Within DFT (PBEsol), ZrTiMo2Si2 (space group Pmn21) is found to have an atomic volume of 15.7 Å³ per atom. Ga3AlSe3S (space group P3m1) was studied in r²SCAN+D3(BJ), where its atomic volume equals 23.8 Å³ per atom. alpha-Sr2VO4 (space group I4/mmm, #139) was studied in r2SCAN meta-GGA, where its atomic volume equals 13.1 Å³ per atom. Experimentally, it has a volume of 13.22 Å³/atom (diffraction). tetragonal U-Ni-Al compound UNi5Al2 (space group I4/mmm, #139) was studied in DFT-LDA, where its atomic volume equals 12.3 Å³ per atom. tetragonal Rb2CaCl2I2 (space group I4/mmm, #139) was studied in PET-MAD-S 1.6 (machine-learned potential), where its atomic volume equals 38.4 Å³ per atom. monoclinic zinc tantalate (ZnTa2O6) (space group C2, #5) (+2.4% biaxial strain parallel to (001)) was studied in PET-MAD-S 1.6 (machine-learned potential), where its atomic volume equals 12.7 Å³ per atom. Measurements on unstrained ZnTa2O6 (Pbcn) find a volume of 11.32 Å³/atom (diffraction). monoclinic Sn5CdTe6 (tin cadmium telluride) (space group C2/m, #12) (uniaxial [010] strain of +3%) was studied in DFT (PBEsol), where its atomic volume equals 30.4 Å³ per atom. trigonal TiReS4 (titanium rhenium sulfide) (space group P-3m1, #164) (external pressure of 4 GPa) was studied in rev-vdW-DF2, where its atomic volume equals 17.0 Å³ per atom. Within r2SCAN meta-GGA, cubic disodium oxide (Na2O) (space group Fd-3m, #227) (+2% biaxial strain parallel to (111)) is found to have an atomic volume of 41.6 Å³ per atom. When unstrained Na2O (Fm-3m) is measured, the volume is 14.25 Å³/atom (diffraction). Within PET-OMAD-S (machine-learned potential), rhombohedral Ba-Mg-Ag-Ga compound BaMgAgGa (space group R3m, #160) (uniaxial [0001] strain of +2.4%) is found to have an atomic volume of 28.0 Å³ per atom. Within vdW-DF3-opt1, tetragonal LaRhTl4Si2 (lanthanum rhodium thallium silicide) (space group P4/mmm, #123) is found to have an atomic volume of 23.6 Å³ per atom. Within r2SCAN meta-GGA, rhombohedral ordered Cd0.4Hg0.6S (space group R3m, #160) (uniaxial [1-100] strain of +2.4%) is found to have an atomic volume of 26.0 Å³ per atom. orthorhombic Mn3Co4Ge (manganese cobalt germanide) (space group Cmmm, #65) was studied in DFT (PBEsol) (remark: doubtful: it relaxed to a cell whose proportions differ from the given one's by over 8%), where its atomic volume equals 11.2 Å³ per atom. Within HSE06 hybrid DFT, trigonal Mg4ZnHgAs4 (magnesium zinc mercury arsenide) (space group P3m1, #156) (uniaxial [0001] strain of -3%) is found to have an atomic volume of 20.5 Å³ per atom. Within r²SCAN+D3(BJ), Bi2Te3-type In2Te3 (space group R-3m) (at 0.5 GPa) is found to have an atomic volume of 30.4 Å³ per atom. In experiments on In2Te3 (F-43m) at ambient pressure, the volume is 35.18 Å³/atom (diffraction). HfZr4MoSi4 (space group P4/m) was studied in MACE-MPA-0 (machine-learned potential), where its atomic volume equals 17.7 Å³ per atom. Ga4P2AsSb (space group P3m1) (+1.5% biaxial strain in the (0001) plane) was studied in N12, where its atomic volume equals 23.1 Å³ per atom. Within r²SCAN+rVV10, hexagonal PtMo2Se2Te4 (space group P-6m2, #187) (+2% biaxial strain parallel to (0001)) is found to have an atomic volume of 26.0 Å³ per atom. Within PET-MAD-S 1.6+D3(BJ) (machine-learned potential), triclinic C4H6O2S2 (space group P-1, #2) (external pressure of 1.5 GPa) is found to have an atomic volume of 9.7 Å³ per atom. Experimentally, C4H6O2S2 (P-1) at ambient pressure has a volume of 10.92 Å³/atom (153 K, diffraction). hexagonal La-Co-Sn compound La6CoSn2 (space group P-62m, #189) (-1.5% biaxial strain parallel to (0001)) was studied in PET-OMat-S (machine-learned potential), where its atomic volume equals 30.5 Å³ per atom. Within rVV10, cubic methane (CH4) (space group I-43m, #217) (external pressure of 1.5 GPa) (remark: doubtful: two programs disagree under rVV10) is found to have an atomic volume of 7.5 Å³ per atom. Within HSE06 hybrid DFT, cubic NaVBr6 (sodium vanadium bromide) (space group F-43m, #216) is found to have an atomic volume of 33.5 Å³ per atom. Within HSE06 hybrid DFT, cubic Y4P3Bi (space group Pm-3m, #221) (external pressure of 2 GPa) is found to have an atomic volume of 24.3 Å³ per atom. Within DFT (PBEsol), Rb3NiO2 (space group P42/mnm) is found to have an atomic volume of 23.5 Å³ per atom.